With HSE, we obtain for the point defect Ga_Al in AlN3Sc4 in No. 194 (16.7% Ga-doped) a density of states N(E) averaged over approximately EF ± 0.4 eV of 0.181 states/eV per atom.

Calculations on the NbPt3(100) surface in No. 59 (t_film = 6.8 Å) with r²SCAN yield an E_vac − EF of 5.1 eV.

Calculations on the point defect Pt_Au^{×} (site 1 of 2) in Au2PtY in No. 119 (36-atom simulation cell, with respect to the elemental phases) with GGA-PBEsol yield a ΔEf of -0.5 eV.

With HISS, we obtain for the BaCa2P2(10-11) surface in No. 164 (t_film = 7.2 Å) a calculated direct gap Eg,dir of 2.501 eV.

Calculations on a neutral As vacancy (site 1 of 2) in Ga6NP3As2 in Pm (24-atom cell, from the pure elements) with PET-OMat-S+D3(BJ) (machine-learned potential) yield a ΔEf of 2.6 eV.

Calculations on Pb substituting for Al in AlSb in F-43m (1 in 27) with mBEEF (remark: doubtful: it includes the strain energy of another functional's geometry) yield a ΔE_sub of 1.4 eV.

With GGA-PBEsol, we obtain for a (100) thin film of BPt (roughly 8 Å in thickness, outermost Pt sites occupied by Ni) (remark: doubtful) a density of states N(E) averaged over approximately EF ± 0.2 eV of 0.345 states/eV per atom.

With BEEF-vdW, we obtain for the point defect P_N (site 1 of 4) in N8Sc5Y3 in No. 12 (on 1 of 16 sublattice sites) (remark: doubtful: it includes the strain energy of another functional's geometry) a ΔE_sub of 2.6 eV.

With GGA-PBEsol, we obtain for Ge4NiPt3Sr2 in No. 115 a density of states N(E) averaged over approximately EF ± 0.4 eV of 0.541 states/eV per atom.

Calculations on L12 Al3Dy with GGA-PBEsol yield an a of 4.202 angstrom, a volumetric mass density of 5.449 g/cm^3, a mean nearest-neighbour distance of 2.971 angstrom and a min. internuclear distance of 2.971 angstrom. In the lab, Al3Dy (phase not stated) shows a density of 5.267 g/cm³ (X-ray density).

With HISS, we obtain for spinel GeCu2O4 in I41/amd (remark: not the ground state) a calculated largest gap near EF of 4.114 eV, a calculated electronic gap between occupied and empty levels of 4.114 eV and a largest atomic spin magnetic moment of 0.789 Bohr magnetons. In experiments on it, the ordered moment is 0.89 μB (for Cu, roughly, at 2 K, by neutron diffraction, on a powder).

Calculations on the O4ScW(010) surface in No. 65 (t_film = 13.9 Å) with GGA-PBEsol yield a density of states N(E) averaged over approximately EF ± 0.2 eV of 0.440 states/eV per atom.

Calculations on the BiGePd(100) surface in No. 12 (t_film = 4.4 Å) with HSE yield a calculated energy gap of 0.0 eV.

Calculations on the point defect Cd_Mg^{×} in CdMg2O5Zn2 in No. 166 (40-atom simulation cell, with respect to the elemental phases) with r²SCAN (remark: doubtful) yield a ΔEf of 4.1 eV.

With r2SCAN+SOC, we obtain for the Au2CuSn3(100) surface in No. 12 (t_film = 13.0 Å) a density of states N(E) averaged over approximately EF ± 0.2 eV of 0.360 states/eV per atom.

Calculations on Ba6NNa16 in No. 229 with r²SCAN yield a density of states N(E) averaged over approximately EF ± 0.4 eV of 0.743 states/eV per atom.

With r²SCAN, we obtain for Bi substituting for Cu in delafossite ScCuO2 in R-3m (1 in 7) (remark: doubtful: differences from other cells or methods may come from unequal k-meshes, smearings or other settings) a largest atomic spin magnetic moment of 0.217 Bohr magnetons.

With GGA-PBEsol, we obtain for CoNi2Pt2Si4 in No. 156 (remark: without LO-TO splitting) a maximum zone-center phonon frequency (no LO-TO splitting) of 428 cm-1.

With r²SCAN, we obtain for the NiPPd(100) surface in No. 129 (t_film = 3.6 Å) a density of states N(E) averaged over approximately EF ± 0.2 eV of 0.586 states/eV per atom.

With r²SCAN, we obtain for the HfIr5Ta4(110) surface in No. 123 (t_film = 6.1 Å) a density of states N(E) averaged over approximately EF ± 0.2 eV of 0.814 states/eV per atom.

Calculations on a sheet of InGaS3 in Cmc21 (2 layers) with rev-vdW-DF2 yield a calculated direct gap Eg,dir of 1.859 eV. As measured, bulk InGaS3 (P61) has a band gap of 2.73 eV (imaging spectroscopic ellipsometry).

Calculations on PtRh5 in No. 123 with vdW-DF-cx (remark: doubtful: it includes the strain energy of another functional's geometry) yield a heat of formation of 0.0 eV atom⁻¹.

Calculations on the point defect Cl_S in MoSTe in No. 62 (on 1 of 8 sublattice sites) with HSE06+D3(BJ) yield a calculated largest gap near EF of 0.859 eV and a calculated electronic gap between occupied and empty levels of 0.000 eV.

With r²SCAN, we obtain for the point defect V_Ir^{×} (next to 8 Ir and 4 Rh) in Ir3Rh2 in No. 139 (simulation box of 25 atoms) a density of states N(E) averaged over approximately EF ± 0.4 eV of 1.065 states/eV per atom.

Calculations on the point defect Sn_W in Ba2O5W in No. 62 (on 1 of 4 sublattice sites) with r2SCAN+D3(BJ) yield a ΔE_sub of 7.2 eV.

Calculations on the point defect Au_Ag (6-fold site) in Ag4O4STe in No. 198 (on 1 of 16 sublattice sites) with LDA (remark: doubtful: it includes the strain energy of another functional's geometry) yield a ΔE_sub of 0.3 eV.

With HSE12s, we obtain for Fe substituting for Mn in Na2MnTeO6 in R3 (1 in 4) (remark: doubtful: the run may have ended in a false, metastable or unconverged electronic or spin state) a calculated largest gap near EF of 3.421 eV, a calculated electronic gap between occupied and empty levels of 3.421 eV, a total spin magnetic moment of the cell of 11 Bohr magnetons and a largest atomic spin magnetic moment of 2.898 Bohr magnetons.

Calculations on the (101) surface of Ca5Zn4Ga in P4/mmm (7.1 Å film) with vdW-DF yield an E_vac − EF of 2.1 eV.

Calculations on the point defect Pt_Pd in AgMgPdSr in No. 160 (on 1 of 8 sublattice sites) with MS-B86bl yield a density of states N(E) averaged over approximately EF ± 0.4 eV of 0.376 states/eV per atom.

With SevenNet-l3i5 (machine-learned potential), we obtain for a neutral Ir-on-Hf antisite in HfIr3B4 in P63/m (32-atom cell, from the pure elements) a ΔEf of 4.7 eV.

With GGA-PBEsol, we obtain for CsLiTeBr2Cl4 in C2 a V/N of 34 Å³ per atom.

Calculations on CNb2Se2 in No. 12 with LDA yield a density of states N(E) averaged over approximately EF ± 0.4 eV of 0.258 states/eV per atom.